Calculated properties

Formula & Symmetry & System & Theory & Remark & Result & observed \\
\hline
La$_8$(CN$_2$)$_3$N$_6$ & P$\bar{3}$1m, No. 162 & (2$\bar{1}$$\bar{1}$2) surface plane & r2SCAN meta-GGA & - & adsorption energy of whole CH4 in r2SCAN -0.16 eV & - \\
SnGeSeS & Pmc2$_1$, No. 26 & - & optB86b-vdW & - & volume 23.8 Å³ per atom & - \\
Y3Al4Si5 & R-3m & - & r2SCAN meta-GGA & - & density 3.41 g/cm³; energy above competing phases 27 meV/atom; cohesive energy 4.65 eV/atom; states at Fermi level 0.19 per eV per atom & - \\
La$_2$Au$_2$Ti$_3$O$_{10}$ & Cmce, No. 64 & (001) surface plane & r2SCAN meta-GGA & - & surface energy 1.00 J/m² & - \\
Be$_{20}$PoS$_{19}$ & I$\bar{4}$, No. 82 & (101) surface plane & r2SCAN meta-GGA & may be polar & surface energy 0.97 J/m² & - \\
Li$_2$Pd$_2$Se & Pn$\bar{3}$m, No. 224 & - & HSE06 hybrid DFT & - & calculated least direct gap 0.43 eV; calculated band gap with spin-orbit coupling 0.32 eV & - \\
GaAsO$_4$ & P2/c, No. 13 & neutral V$_{\mathrm{O}}$ center & r2SCAN meta-GGA & - & change of the net moment by a vacancy 0.00 μB & - \\
YBO$_3$ & R$\bar{3}$c, No. 167 & - & r2SCAN+rVV10 & - & volume 11.8 Å³ per atom & YBO3 (Cmcm): volume = 10.89 Å³/atom (diffraction) \\
B3S3Cl3 & P63/m & (41-50) surface & r2SCAN+rVV10 & - & surface energy 0.11 J/m² & - \\
SrRh$_2$P$_4$ & I4/mmm, No. 139 & - & r2SCAN meta-GGA & - & shear modulus 55 GPa; Young's modulus 143 GPa & - \\
Ba$_4$GeO$_3$ & P2$_1$/m, No. 11 & - & r2SCAN meta-GGA & - & volume 24.4 Å³ per atom & - \\
Pd$_2$ZnAl & Fm$\bar{3}$m, No. 225 & H$_{\mathrm{i}}$ center & r2SCAN meta-GGA & - & change of the cell's net moment with one H atom added 0.00 μB & - \\
Li$_3$CuHgZnSnSiS$_8$ & P1, No. 1 & (1$\bar{1}$0) surface plane & r2SCAN meta-GGA & may be polar & surface energy 0.35 J/m² & - \\
RbKSi$_4$O$_9$ & R3, No. 146 & - & HSE06 hybrid DFT & - & calculated band gap 5.69 eV & - \\
NaAg$_2$Mg$_2$Ga$_3$S$_8$ & P$\bar{4}$, No. 81 & (103) surface plane & r2SCAN meta-GGA & - & surface energy 0.66 J/m² & - \\
S3O9 & R3m & - & r2SCAN meta-GGA & - & magnetic moment 0.00 μB per atom & - \\
Sr$_2$SiO$_4$ & Pnma, No. 62 & - & PBEsol ΔSCF, scaled to measurement & - & estimated energy of Ce³⁺'s lowest 4f-5d absorption 2.76 eV & - \\
InGaS$_2$ & C2/c, No. 15 & (001) surface plane & r2SCAN+rVV10 & - & surface energy 0.18 J/m² & - \\
LiFeO$_2$ & Pnma, No. 62 & (100) surface plane & r2SCAN meta-GGA & - & surface energy 1.26 J/m² & - \\
L12 LaSn$_3$ & Pm$\bar{3}$m, No. 221 & - & r2SCAN meta-GGA & - & density 7.41 g/cm³; energy above competing phases 4 meV/atom; states at Fermi level 0.70 per eV per atom & - \\
Cs$_6$RbSiAs$_7$S$_{15}$ & P1, No. 1 & - & HSE06 hybrid DFT & - & calculated least direct gap 2.74 eV & - \\
Bi$_3$Mn$_2$SbS$_8$ & Cm, No. 8 & - & r2SCAN+rVV10 & - & volume 23.2 Å³ per atom & - \\
Cs$_2$Pd$_4$Al$_3$Ge$_2$ & P$\bar{3}$m1, No. 164 & - & r2SCAN+rVV10 & - & formation energy -0.59 eV per atom & - \\
Mg3ZnO4 & P63mc & (10-10) surface & r2SCAN meta-GGA & - & surface energy 1.32 J/m² & - \\